mercuric selenide (space group P3221), uniaxial [1-100] strain of +1.6% by r2SCAN → calculated smallest direct gap 1.333 eV; vs experiment: unstrained HgSe (F-43m): band gap = 0.0 eV (zero-gap material)
lead titanium tin oxide (PbTi2SnO6) (space group Fm-3m), pressure: 8 GPa by TASK → calculated smallest direct gap 1.764 eV
zinc titanium nitride (space group P3m1) by r2SCAN → calculated smallest direct gap 1.621 eV
rubidium strontium tin sulfide (Rb2SrSn2S4) (space group C2/m) by WC → calculated smallest direct gap 0.995 eV
indium aluminum phosphide (InAlP2) (space group P-4m2), uniaxial [001] strain of +3% by GW (G0W0@PBE) → calculated smallest direct gap 2.360 eV; vs experiment: In0.5Al0.5P (zincblende random alloy, F-43m): smallest direct gap = 2.6 eV (film, low-temperature optical absorption)
orthorhombic silicon disulfide (space group Ibam), -4.5% equibiaxial strain in (010), other strain components zero by LDA → calculated smallest direct gap 3.028 eV
SeO2 (space group P42/mbc) by HSE06+D3(BJ) → calculated smallest direct gap 5.296 eV, median energy of the optical transitions 8.534 eV
lithia (space group P42/mnm) by r2SCAN → calculated smallest direct gap 4.220 eV
SnGe3Se3Te (space group Amm2), under biaxial strain of +1% in the (100) plane by r²SCAN0 → calculated smallest direct gap 1.250 eV, median energy of the optical transitions 2.618 eV
magnesium lead zinc telluride (Mg2PbZnTe4) (space group Pm) by TM → calculated smallest direct gap 1.624 eV
PbBi2S4 (space group R-3m), -3% biaxial strain in the (0001) plane by HSE06 → calculated smallest direct gap 1.427 eV
In5Br4I (space group C2/m) by SCAN → calculated smallest direct gap 1.569 eV
Sn2Ge2SeSTe2 (space group Pm) by GLLB-SC → calculated smallest direct gap 0.644 eV
barium chromate (space group I41/a) by HSE06 → calculated smallest direct gap 4.209 eV, hole mass (harmonic mean over directions) 2.411 m_e; vs experiment: BaCrO4 (Pnma): band gap = 2.63 eV (powder, UV-visible diffuse reflectance)
MgC2 (space group P42/mnm), +1.5% biaxial strain in the (110) plane, other dimensions held by HSE06 → calculated smallest direct gap 4.120 eV, energy relative to the unstrained cell 3.410 meV/atom, mean in-plane stress, positive in tension 2.882 GPa
2H-CuAlO2 (space group P63/mmc) by vdW-DF-C09 → calculated smallest direct gap 2.640 eV